Computed values

Calculations on ilmenite-type calcium metastannate with optB88-vdW yield an average electron effective mass of 0.39 m₀.
With WC, we obtain for trigonal lithium metaniobate (under uniaxial strain of +2.4% in the [0001] direction) a directional harmonic mean hole mass ⟨1/m_h*⟩⁻¹ of 1.803 m₀, a strain energy E_s of 3.659 meV atom⁻¹ and a stress along the uniaxial loading direction (positive for tension) of 4.615 GPa.
With PBEsol, we obtain for ZnWO3 [R-3c, No. 167] (under uniaxial strain of +1% in the [11-20] direction) an average strain perpendicular to the loading direction of -0.442 %.
With r2SCAN, we obtain for MgLa2O4 [I4/mmm, No. 139] (biaxially strained by +0.8% in the (001) plane) an out-of-plane strain normal to (001) of -0.573 %.
With SCAN, we obtain for Na4AsBr [I4/mmm, No. 139] (biaxially strained by -1% in the (001) plane) a strain energy E_s of 0.868 meV atom⁻¹ and a mean biaxial stress (tension positive) of -0.487 GPa.
Calculations on Li8HfO6 [R-3] (+1.2% biaxial strain in the (0001) plane) with HSE06@PBE yield a calculated band gap E_g of 7.25 eV.
Calculations on GeTiO4 [Cmmm] (on the lattice of GeSiO4) with HSE03 yield a calculated minimum direct band gap of 2.874 eV.
With LDA, we obtain for ordered Sc0.5Al0.5BN2 [P1, No. 1] (P1 ordering, 56% unlike pairs) (remark: doubtful: it includes the strain energy of another functional's geometry) an E_f of -1.57 eV/atom.
Calculations on Fe3Ga [Fm-3m, No. 225] (at the lattice parameters of Fe3Si) with PBEsol yield a lowest zone-center optical phonon frequency (negative if imaginary) of 241.4 cm^-1.
Calculations on Ba3Ti4V2O15 [C2, No. 5] with r2SCAN yield a net magnetization of 0.08 Bohr magnetons per atom.
Calculations on ZrSiCSn [Pmm2] with PET-OMat-S (machine-learned potential) yield a lowest zone-center optical phonon frequency (negative if imaginary) of -61.56 cm^-1.
With GLLB-SC, we obtain for Pb6SeTe5 [P2/m, No. 10] (remark: doubtful) a directional harmonic mean hole mass ⟨1/m_h*⟩⁻¹ of 0.119 m₀.
With PBEsol, we obtain for ZrTa2Mo3C6 [P2/m] (+1.6% biaxial strain in the (001) plane) a N(E) within ~0.4 eV of E_F of 0.432 states/eV per atom, a strain energy E_s of 9.810 meV atom⁻¹ and a mean biaxial stress (tension positive) of 8.859 GPa.
With r2SCAN, we obtain for Ti5SiN8 [F-43m, No. 216] a calculated band gap E_g of 0.73 eV.
Calculations on a sheet of InGaSe2 (+1.2% biaxial strain in its plane) with HSE06@PBE (remark: doubtful) yield an ionization energy of 6.41 eV.
With PBE, we obtain for Li2BiNbO6 [R-3, No. 148] a directional harmonic mean hole mass ⟨1/m_h*⟩⁻¹ of 2.231 m₀, a Hill-averaged shear modulus G_H of 74.63 GPa, an isotropic Young's modulus in the Voigt–Reuss–Hill (VRH) scheme of 185.1 GPa, a C11 of 218.0 GPa and a C12 of 53.33 GPa.
With LDA, we obtain for Ti3C2Si [P6_3/mmc, No. 194] (biaxially strained by +2.4% in the (0001) plane) an atomic volume of 11.9 A^3/atom. When unstrained Ti3C2Si (P63/mmc) is measured, the volume is 11.96 Å³/atom (diffraction).
Calculations on Fe6Co [C2/m, No. 12] with EAM (force field) (remark: without LO-TO splitting) yield a highest-frequency Γ mode without LO–TO splitting of 311 cm^-1.
With PBE, we obtain for CaOsO2Se [P4/mmm, No. 123] (at 3 GPa) a calculated band gap E_g of 0.00 eV.
Calculations on Ta2WN3 [P-6, No. 174] (under uniaxial strain of -1.5% in the [0001] direction) with PET-OMAD-S (machine-learned potential) yield a strain energy E_s of 4.429 meV atom⁻¹ and a stress along the uniaxial loading direction (positive for tension) of -8.500 GPa.
Calculations on In10GaSn [C2, No. 5] (biaxially strained by +2.4% in the (001) plane) with PBE yield a longest Ga–X distance (X = first-shell neighbor) of 3.568 Å and an out-of-plane strain normal to (001) of -4.139 %.
Calculations on AgTlZn2H6 [P4/mmm, No. 123] (at 5 GPa) with PBEsol yield an atomic volume of 9.6 A^3/atom.
Calculations on Cd4SSe3 [R3m] with PW91 yield an atomic volume of 28.8 A^3/atom.
Calculations on FeCo3 [P4/mmm, No. 123] with r2SCAN yield a N(E) within ~0.2 eV of E_F of 0.631 states/eV per atom, a mean Fermi speed of 4.224 10⁵ m/s, a spin polarization near E_F of -63.34 % and a maximum site-projected spin moment of 2.833 μB.
With PBE, we obtain for Dy2NiGa12 [P4/nbm, No. 125] a lattice parameter a of 6.005 Å and a c-axis lattice parameter of 15.40 Å.
With SevenNet-0 (machine-learned potential), we obtain for Co4Hf4Si7 [I4/mmm, No. 139] (biaxially strained by +2% in the (001) plane) a strain energy E_s of 10.68 meV atom⁻¹ and a mean biaxial stress (tension positive) of 5.946 GPa.
Calculations on Nb2MnSi6 [C222, No. 21] (biaxially strained by +3% in the (001) plane) with PBE yield an atomic volume of 14.5 A^3/atom.
With vdW-DF-cx, we obtain for Ta4VCr2N7 [C2/m, No. 12] (remark: doubtful) a net magnetization of 0.21 Bohr magnetons per atom.
Calculations on TiTa2C3 [P-3m1, No. 164] with LAK (remark: doubtful: it includes the strain energy of another functional's geometry) yield an E_f of -0.81 eV/atom.
With LDA, we obtain for CrNbO2S2 [Cmmm, No. 65] a net magnetization of 0.45 Bohr magnetons per atom.
With r2SCAN, we obtain for Hf4TiC2N3 [R3m, No. 160] (under uniaxial strain of +0.75% in the [0001] direction) a lattice parameter a of 3.204 Å, a c-axis lattice parameter of 39.23 Å, a mass per unit volume of 11.82 g/cm^3, a mean nearest-neighbour (NN) spacing of 2.242 Å, a shortest Ti–neighbor distance in the first coordination shell of 2.192 Å and a longest Ti–X distance (X = first-shell neighbor) of 2.223 Å.
With HSE06@PBE, we obtain for a 2D slab of Ga2NCl a calculated band gap E_g of 3.12 eV.